Computed values

When Ba1 Li2 Te2 (space group I4/mmm) is calculated with the RPA on the volume (on PBEsol's orbitals), the V0 (RPA) is 27.98 Å^3/atom.

We ran HSE on cadmium sulphite (space group Pnma) and found that its theoretical minimum vertical gap between the valence and conduction bands is 4.81 eV.

We ran HSE06+D3 on KAuCO3 (space group Pmma) and found that its formation energy is -1.28 eV/atom.

We ran r²SCAN on Cu1 F5 K3 (space group P-1) and found that its volume is 16.4 Å^3/atom.

When Bi2 Ra2 Zn1 (space group Ibam) is calculated with r2SCAN+rVV10, the ρ is 7.80 g/cc, the formation energy with respect to competing phases is -39 meV per atom and the cohesive energy Ec is 2.86 eV/atom.

When Li10 Mn2 O7 (space group I-4m2) is calculated with r²SCAN, the volume is 9.0 Å^3/atom.

We ran GGA-PBE on Cs2LiInSb2 (space group Ibam) and found that its total magnetic moment per atom is 0.00 Bohr magnetons per atom.

When thallium hafnium bromide (space group Fm-3m) is calculated with GGA-PBE, the total magnetic moment per atom is 0.00 Bohr magnetons per atom.

We ran r2SCAN+rVV10 on Ca1 Na2 Se2 (space group Pbcn) and found that its volume is 28.1 Å^3/atom.

When Ca1 Cu2 Ge1 Se4 (space group I-42m) is calculated with GGA-PBE, the total magnetic moment per atom is 0.00 Bohr magnetons per atom.

We ran r²SCAN on Li4Ni3H12 (space group Im-3m) and found that its formation energy is -0.26 eV/atom.

We ran r²SCAN on NaMgVO4 (space group Pc) and found that its total magnetic moment per atom is 0.00 Bohr magnetons per atom.

When Ba2 Ir1 Se6 Ta1 (space group P-3m1) is calculated with GGA-PBEsol, the total magnetic moment per atom is 0.00 Bohr magnetons per atom.

We ran PBE0 on potassium antimony hexafluoride (space group F-43m) and found that its total magnetic moment per atom is 0.00 Bohr magnetons per atom.

When B2 Ca1 Os1 Rh2 (space group Cmmm) is calculated with r²SCAN (remark: the magnetic order is undecided), the total magnetic moment per atom is 0.00 Bohr magnetons per atom.

We ran r²SCAN on Ac1 Na3 O3 (space group Pm-3m) and found that its ρ is 4.59 g/cc, its formation energy with respect to competing phases is 41 meV per atom and its cohesive energy Ec is 4.32 eV/atom.

We ran r2SCAN+rVV10 on Ag1 As2 Tb1 (space group P4/nmm) (remark: 4f moments left out) and found that its total magnetic moment per atom is 0.00 Bohr magnetons per atom.

When K1 Na1 O4 S1 (space group P3m1) is calculated with r²SCAN, the formation energy is -2.00 eV/atom.

Measurements on C12N2Br2F8 (C2/c) find a volume of 14.11 Å³/atom (100 K, diffraction). We ran r2SCAN+rVV10 on C12N2Br2F8 (space group C2/c) and found that its volume is 13.5 Å^3/atom.

We ran r2SCAN+U on Co2 Li2 O12 S3 (space group Fmm2) and found that its total magnetic moment per atom is 0.00 Bohr magnetons per atom.

We ran r²SCAN on Cu2 O6 Tc1 Zn1 (space group P1) and found that its ρ is 4.50 g/cc, its formation energy with respect to competing phases is 163 meV per atom and its cohesive energy Ec is 4.34 eV/atom.

When Al3 Tm5 (space group I4/mcm) is calculated with r²SCAN, the volume is 24.7 Å^3/atom.

When iron(III) oxide bromide (space group Pca21) is calculated with r2SCAN+rVV10, the maximum atomic magnetic moment μ_max is 3.53 μ_B, the spontaneous magnetization is 0.00 T and the energetic preference for ferromagnetism over the lowest-lying alternative ordering is -293.7 meV per magnetic atom.

We ran r²SCAN on Ni1 S8 Zr4 (space group C2/m) and found that its maximum atomic magnetic moment μ_max is 0.85 μ_B, its spontaneous magnetization is 0.00 T, its abs((N_↑ − N_↓)/(N_↑ + N_↓)) at EF is 0.0 % and its energetic preference for ferromagnetism over the lowest-lying alternative ordering is -12 meV per magnetic atom.